crystal	space group	system	theory	remark	result	experiment
AgCuMg6	I4/mmm, #139	-	BLYP	-	density of states within about 0.2 eV of the Fermi energy 0.337 states/eV per atom	-
Sr3Hg2Mg2P4	P-3m1	-	GGA-PBEsol	-	average volume per atom 24 Å3/atom	-
BaSrSn	F-43m	-	PET-OMat-S (machine-learned potential)	-	isotropic aggregate V_P 3.015 km/s; shear sound speed (polycrystalline) 1.668 km/s; θ_D from elastic constants 153.6 K	-
O3Te	R-3c, #167	(0001) in-plane biaxial strain of +2.4%, no out-of-plane cell relaxation	LDA	-	calculated E_gap 1.0 eV	unstrained O3Te (VF3-type rhombohedral (phase I, beta-O3Te), R-3c): band gap = 3.25 eV (powder)
BaAuAl2Ge	I4mm	-	r²SCAN+D3(BJ)	-	average volume per atom 22 Å3/atom	-
Al3In4P7	R3m, #160	-	HSE	-	calculated E_gap 2.0 eV	-
Co2Cu6NiPt3	C2/m, #12	-	HSE	-	formation enthalpy -0.1 eV atom⁻¹	-
Al3CaIr	I4mm, #107	-	PET-OMat-S (machine-learned potential)	-	average volume per atom 20 Å3/atom	-
AlFe2Si	P4/mmm, #123	biaxial ε_∥ = -3.6%, (100) plane	LDA	-	lowest ω_opt(Γ) (< 0 if imaginary) 235.5 cm^-1	-
Ce2N2Se	P-3m1, #164	-	PET-OMat-S (machine-learned potential)	-	formation enthalpy -1.7 eV atom⁻¹	-
Pd3Sn	Pmmn	-	r²SCAN+SOC	-	density of states within about 0.2 eV of the Fermi energy 0.367 states/eV per atom	-
BaMo2O6Pb	Fm-3m, #225	-	GGA-PBEsol	-	bulk modulus B_0 203 GPa	-
AlN4Sc3	Pm-3m, #221	ε_[001] = -2.25%, uniaxial	HSE	-	average volume per atom 11 Å3/atom	-
Ru2SnZr	Fm-3m, #225	biaxial ε_∥ = +1%, (001) plane	r²SCAN	-	lowest ω_opt(Γ) (< 0 if imaginary) 179.1 cm^-1	-
AsGeSe	Pnna, #52	biaxial ε_∥ = +1.5%, (001) plane	r²SCAN+D3(BJ)	-	ΔE vs. the undeformed cell 3.448 meV per atom; average in-plane normal stress (+ tensile, − compressive) 1.400 GPa	-
AlBN2	P3m1	at 5 GPa	r²SCAN	-	lowest ω_opt(Γ) (< 0 if imaginary) 318.3 cm^-1; mean κ_lat (T = 300 K) 34.26 W m⁻¹ K⁻¹; κ_L perpendicular to c at 300 K 27.68 W m⁻¹ K⁻¹; c-axis κ_lat at 300 K 47.44 W m⁻¹ K⁻¹; orientation-averaged phonon thermal conductivity at 300 K for isotopically pure material 34.58 W m⁻¹ K⁻¹	-
Co2MoTa	Cmmm, #65	-	GGA-PBEsol	-	Poisson's ratio (Voigt–Reuss–Hill average) 0.354; isotropic aggregate V_P 5.455 km/s; shear sound speed (polycrystalline) 2.593 km/s; θ_D from elastic constants 368.8 K	-
Ag2O4U	I4/mmm, #139	-	HSE	-	bulk modulus B_0 96 GPa	-
Ba2CdIn	Immm, #71	-	r²SCAN	-	density of states within about 0.4 eV of the Fermi energy 0.697 states/eV per atom	-
PbSnTe4Zn2	I-4, #82	-	PET-OMAD-S (machine-learned potential)	-	average volume per atom 35 Å3/atom	-
ZnCdHfO4	Amm2	-	r²SCAN	doubtful	hole effective mass (harmonic mean over directions) 1.729 m_e	-
RbK2Ag3Sb2	R-3m	-	r²SCAN	-	average volume per atom 32 Å3/atom	-
Ag2Cl6PbSr	R-3, #148	at a pressure of 1.5 GPa	GGA-PBEsol	without LO-TO splitting	maximum zone-center phonon frequency (no LO-TO splitting) 239 cm^-1	-
CCsNO	R3m, #160	-	HSE	-	average volume per atom 28 Å3/atom	-